Simulation summary

When a neutral In interstitial in In6Ga2Se7S (P3m1) (48-atom cell, from the pure elements) is calculated with LDA (remark: doubtful: it includes the strain energy of another functional's geometry), the formation energy is 0.82 eV.

We ran WC on a neutral Au vacancy in MgAuF5 (P-1) (28-atom cell) and found that its net spin moment of the cell is 1 μB and its largest spin moment on one atom is 0.535 μB.

When a (100) slab of strontium selenite (SrSeO3) (P21/m) (12.6-Å-thick slab) is calculated with HSE06, the electron affinity is 0.73 eV.

We ran r²SCAN+D3(BJ) on a neutral Sb interstitial in In3Al4AsSb6 (R3m) (42-atom cell, from the pure elements) (remark: doubtful: it includes the strain energy of another functional's geometry) and found that its formation energy is 3.11 eV.

When a sheet of SnGeSe4 is calculated with LDA, the electron affinity is 5.70 eV.

We ran PET-OMat-S (machine-learned potential) on V3WC4 (Fmm2) and found that its formation energy is -0.22 eV per atom.

When LaHfNbN3 (P21/m) is calculated with r2SCAN, the lattice constant a is 5.754 Å, the lattice constant b is 3.313 Å, the lattice constant c is 8.579 Å, the density is 9.440 g/cm³, the mean distance to the nearest neighbour is 2.253 Å and the β of the conventional cell is 103.3 °.

We ran OFR2 on the Pd_Ir defect (next to 12 Ir) in CrIr7 (Fm-3m) (site fraction 1/28) and found that its density of states within about 0.4 eV of the Fermi level is 0.838 states/eV per atom, its spin polarisation near the Fermi level is 14.64 % and its largest spin moment on one atom is 2.352 μB.

We ran EAM (force field) on Fe2Co2Al (R-3m) and found that its lowest optical phonon at the zone centre (negative if imaginary) is 172.1 cm⁻¹.

When a (001)-oriented Sc2MoO6 surface (P42/mnm) (13.9-Å-thick slab) is calculated with HSE06, the ionization energy is 5.14 eV.

When ordered YSc2In0.5Ga0.5C (I4/mmm) is calculated with PET-OMAD-S (machine-learned potential), the shear modulus (Hill average) is 76.04 GPa, the Young's modulus (Hill average) is 178.3 GPa, the highest zone-centre vibration of the computed cell is 533.2 cm⁻¹, the energy of mixing from YSc2InC and YSc2GaC in the P4/mmm structure is 2.508 meV/atom, the Poisson's ratio (Hill average) is 0.172 and the longitudinal speed of sound in a polycrystal is 6.306 km/s.

When ScAlTa2O8 (Cmmm) is calculated with SOGGA (remark: doubtful: it includes the strain energy of another functional's geometry), the formation energy is -3.03 eV per atom.

When the Cl_O defect in Ba2CdPoO6 (Fm-3m) (site fraction 1/24) is calculated with r2SCAN, the mean distance from the doped site to its 2 nearest neighbours is 2.436 Å and the change in volume per atom is 4.019 %.

When Rh4NiZn (C2/m) is calculated with LDA, the density of states within about 0.2 eV of the Fermi level is 1.491 states/eV per atom.

When YNbIr2Sb2 (Pmn21) is calculated with PBEsol, the electron effective mass is 0.66 electron masses.

When Ta3Au2 (I4/mmm) is calculated with r2SCAN, the lattice constant a is 3.380 Å and the lattice constant c is 15.36 Å.

We ran PET-OMat-S+D3(BJ) (machine-learned potential) on a (100)-oriented K2MgSnTe4 surface (I-42m) (4.3-Å-thick slab) and found that its surface energy is 0.31 J/m².

We ran HSE12s on AlB2-type chromium diboride (P6/mmm) and found that its density of states within about 0.4 eV of the Fermi level is 0.172 states/eV per atom, its spin polarisation near the Fermi level is 5.41 % and its largest spin moment on one atom is 2.584 μB. Experimentally, it has an ordered moment of 0.5 μB (hexagonal C32 (AlB2-type), single crystal, for Cr, neutron scattering).

We ran r2SCAN on the La_Sr defect in Sr2Pd4GeAs3 (C222) (site fraction 1/6) and found that its lattice constant a is 6.221 Å, its lattice constant b is 6.229 Å, its lattice constant c is 10.23 Å, its mean distance from the doped site to its 16 nearest neighbours is 3.352 Å and its change in volume per atom is -0.295 %.

When Ag3BiTe4 (C2/m) is calculated with r2SCAN, the lattice constant a is 11.78 Å, the lattice constant b is 8.536 Å and the lattice constant c is 4.444 Å.

We ran HSEsol on Ba2SnTeS6 (Pmn21) and found that its calculated band gap is 1.16 eV.

We ran PBEsol on LaScTiIr2 (I-4m2) and found that its lowest optical phonon at the zone centre (negative if imaginary) is 72.63 cm⁻¹.

We ran PBEsol on KAgInCl6 (C2) and found that its elastic Debye temperature is 153.7 K.

We ran r²SCAN+rVV10 on the (001) surface of ε-FeSi (P213) (8.8 Å film) and found that its largest spin moment on one atom is 2.532 μB.